DFT results

DFT-r2SCAN gives AgCuSc2Se4 (space group I-42m) (+0.75% uniaxial strain parallel to [001]) a volume per atom of 25.8 A^3/atom. DFT-HSE06 gives ordered Cd0.25Hg0.25Zn0.5Te (space group P-4m2) a volume per atom of 32.1 A^3/atom. DFT-HSE06 predicts that hexagonal H4NF has a volume per atom of 10.1 A^3/atom. In the lab, H4NF (P63mc) shows a volume of 10.17 Å³/atom (diffraction). DFT-PBEsol predicts that Cu2Te2S (space group C2/m) has a volume per atom of 21.9 A^3/atom.